## LiSbF6 [Fm-3m]
DFT-PBEsol results
V/N: 15.1 Å^3/atom

## Bi2OS2 [P4/nmm], at p = 2 GPa
PET-MAD-S 1.6+D3(BJ) (machine-learned potential) results
V/N: 21.0 Å^3/atom

## Ru2RhAl3 [P4/mmm]
DFT-PBEsol results
V/N: 13.2 Å^3/atom

## Ca2FeIr4Ge3 [P-4m2]
PET-OMat-S (machine-learned potential) results
V/N: 18.1 Å^3/atom

## LaLi3Al2 [P6/mmm]
PET-MAD-S 1.6 (machine-learned potential) results
V/N: 21.0 Å^3/atom

## Hf3ZrO8 [P-42m]
DFT-PBEsol results
V/N: 10.9 Å^3/atom

## scheelite-type YVO4, at p = 6 GPa
DFT-PBEsol results
V/N: 11.2 Å^3/atom
observed: YVO4 (I41/amd) at ambient pressure: volume = 13.28 Å³/atom (diffraction)

## In5GaSb3As3 [Cm]
MACE-MPA-0 (machine-learned potential) results
V/N: 31.9 Å^3/atom

## CsGeTaS5 [P-1], +1.2% biaxial strain in the (001) plane
DFT-r2SCAN results
V/N: 27.9 Å^3/atom

## HfZr2S3Se3 [Cm]
r2SCAN+D3(BJ) results
V/N: 23.9 Å^3/atom

## PtAu5 [C2/m]
PET-OMat-S (machine-learned potential) results
V/N: 17.5 Å^3/atom

## K4In4Po3Te [Cm]
DFT-PBEsol results
V/N: 37.7 Å^3/atom

## CaCO3 [R32]
DFT-r2SCAN results
V/N: 12.5 Å^3/atom
observed: CaCO3 (R-3c): volume = 12.23 Å³/atom (298 K, diffraction)

## C6H16Al2Cl4N2 [P-1], +1% uniaxial strain along [010]
HSE06+D3 results
V/N: 11.5 Å^3/atom

## Sb2Se2Te [R-3m], +2% uniaxial strain along [11-20]
DFT (LDA) results
V/N: 27.3 Å^3/atom
observed: unstrained Sb2Se2Te (R3m): volume = 28.79 Å³/atom (diffraction)

## Ba3SrMg2Si4O14 [Cm], uniaxial strain ε = +2% along [010]
rigid-ion Morse (force field) results
V/N: 15.5 Å^3/atom